First-principles data

DFT-r2SCAN gives NbPt6Zn (P4/mmm) a density of states within about 0.4 eV of the Fermi level of 0.475 states/eV per atom.
PET-MAD-S 1.6 (machine-learned potential) gives monoclinic Ge2SnTe4 (C2/m, No. 12) (remark: without LO-TO splitting) a highest zone-center phonon frequency of 191 cm⁻¹.
DFT-PBEsol gives LaCrO4 (I41/a) a density of states within about 0.4 eV of the Fermi level of 0.394 states/eV per atom, a spin polarisation near the Fermi level of 96.00 % and a largest spin moment on one atom of 0.732 μB.
DFT-HSE06 gives tetragonal BaGeLi2O4 (I-42m, No. 121) a mean electron effective mass of 0.46 electron masses.
DFT-PBEsol gives Cd3MgS2Se2 (R-3m) a calculated smallest direct gap of 0.410 eV.
DFT-PBEsol predicts that trigonal CdLi2STe (P3m1, No. 156) has a shear modulus (Hill average) of 14.50 GPa, a Young's modulus (Hill average) of 38.06 GPa, an elastic constant C11 of 57.81 GPa, an elastic constant C12 of 29.34 GPa and an elastic constant C13 of 19.57 GPa.
PET-OMat-S (machine-learned potential) predicts that tetragonal AsFeNi5 (P4/mmm, No. 123) has a shear modulus (Hill average) of 69.35 GPa, a Young's modulus (Hill average) of 183.3 GPa, an elastic constant C11 of 229.5 GPa, an elastic constant C12 of 131.6 GPa, an elastic constant C13 of 146.9 GPa and an elastic constant C33 of 229.2 GPa.
DFT-r2SCAN predicts that tetragonal Si (P4_32_12, No. 96) has a density of 2.544 g/cm³, a mean distance to the nearest neighbour of 2.368 Å, a lattice constant a of 5.665 Å, a lattice constant c of 6.854 Å and a mean distance from the Si site to its 4 nearest neighbours of 2.375 Å. As measured, Si (Fd-3m) has a density of 2329 kg/m³ (293 K). As measured, Si (P43212) has a = 5.69, c = 6.77 Å (nanostructure, selected-area electron diffraction).
PBEsol0 gives Ca2MoO5 (C2) a calculated band gap of 5.26 eV.
rVV10 gives triclinic C16H11IO (P1, No. 1) (remark: without LO-TO splitting) a highest zone-center phonon frequency of 3141 cm⁻¹.
DFT (LDA) gives hexagonal CGaRe2 (P-6m2, No. 187) (remark: doubtful: it includes the strain energy of another functional's geometry) an energy relative to the P63/mmc structure of -160.7 meV/atom.
DFT-PBEsol gives orthorhombic Co3Fe2Mn3 (Pmm2, No. 25) (remark: doubtful) a lattice constant a of 2.445 Å, a lattice constant b of 3.903 Å, a lattice constant c of 8.503 Å, a density of 9.279 g/cm³ and a mean distance to the nearest neighbour of 2.402 Å.